Simulation summary

* rhombohedral Ga2In2NSb3 [R3m]: PET-OMAD-S (machine-learned potential) V/N 27 Å³ per atom
* rhombohedral cadmium metastannate [R32]: DFT-r2SCAN formation energy -1.6 eV per atom
* chromium(III) oxychloride, isolated sheet: DFT-r2SCAN calculated energy gap 1.6 eV
* InGa5As3Bi3 [P3m1]: PET-OMat-S+D3(BJ) (machine-learned potential) c44 19.79 GPa
* NaLa2TaO6 [P21/c]: DFT-PBEsol formation energy -3.2 eV per atom
* orthorhombic GaScYN3 [Imm2]: DFT-PBE formation energy -1.1 eV per atom
* orthorhombic Zn3HgS2Se2 [Amm2], +2% (010) biaxial strain: DFT-PBEsol orientationally averaged effective hole mass (harmonic average) 0.172 m_e, ΔE vs. the undeformed cell 5.558 meV atom⁻¹, avg. in-plane stress (+ = tension) 2.212 GPa
* monoclinic Si4GeSn3 [P2]: rVV10 V/N 27 Å³ per atom
* hexagonal Al5CuNi4 [P-6m2]: DFT (LDA) N(E) within ~0.2 eV of EF 0.376 states/eV per atom
* trigonal AlGaSb2 [P3m1], -4.5% (11-20) biaxial strain: PET-OMat-S (machine-learned potential) V/N 29 Å³ per atom
* orthorhombic MgCaAsI [Pmm2]: DFT-PBE Hill shear modulus 4.55 GPa, polycrystalline Young's modulus (Hill) 12.83 GPa, Poisson's ratio (Hill) 0.409, polycrystalline longitudinal elastic wave velocity vl 3.167 km/s, isotropic aggregate VS 1.240 km/s
* monoclinic SnMgGe2N4 [Cm]: DFT-PBEsol a 8.929 angstrom, cell parameter along the b axis 5.576 angstrom, unit cell dimension c 5.118 angstrom, mass density 5.364 g/cc, average nearest-neighbor distance 1.909 angstrom, cell angle beta (conventional cell) 123.2 deg
* Mg3SeTe2 [Imm2]: DFT-PBEsol maximum distance from Mg to its first-shell neighbors 2.789 angstrom
* anatase TiO2 [I41/amd], at 9 GPa: WC V/N 11 Å³ per atom [experimental value: TiO2 (I41/amd) at ambient pressure: volume = 11.35 Å³/atom (298 K, diffraction)]
* monoclinic NiNaCsO2 [C2/m]: PBE+U formation energy -1.2 eV per atom
* rhombohedral InBPSb [R3m]: DFT-r2SCAN c13 34.48 GPa, c33 189.4 GPa, c44 39.82 GPa, Poisson's ratio (Hill) 0.236, estimated Vickers hardness (empirical correlation) 7.416 GPa, polycrystalline longitudinal elastic wave velocity vl 5.190 km/s
* rhombohedral silver thioarsenite [R3c]: SevenNet-l3i5 (machine-learned potential) (remark: doubtful: it relaxed to a cell whose proportions differ from the given one's by over 8%) V/N 23 Å³ per atom [experimental value: volume = 20.85 Å³/atom (63 K, diffraction)]
* tetragonal Be2TeS [P-4m2]: DFT-PBE V/N 18 Å³ per atom
* Re2S3Se, isolated sheet: DFT-PBE (remark: doubtful) electron work function 4.3 eV
* LaIn2Bi2As [P-6m2], at 1 GPa: DFT-PBE calculated energy gap 0.0 eV
* monoclinic ZnCrSSe [Cm]: DFT-PBE (remark: not the ground state) net magnetic moment μ 0.0 μB/atom
* trigonal Pb3C2Ge [P3m1], uniaxial strain ε = +3% along [0001]: DFT-PBEsol a 3.868 angstrom, unit cell dimension c 10.41 angstrom, mass density 8.845 g/cc, average nearest-neighbor distance 2.373 angstrom, min. Ge–1NN distance 2.681 angstrom, maximum distance from Ge to its first-shell neighbors 2.849 angstrom
* tetragonal Ni2Co3Mn3N2 [P-4m2]: PET-OMat-S (machine-learned potential) min. optical phonon freq. at Γ (imag. as negative) 103.6 cm-1
* orthorhombic hafnium dioxide [Pca21], +2% (001) biaxial strain: DFT-PBE V/N 12 Å³ per atom [experimental value: unstrained HfO2 (P21/c): volume = 11.53 Å³/atom (diffraction)]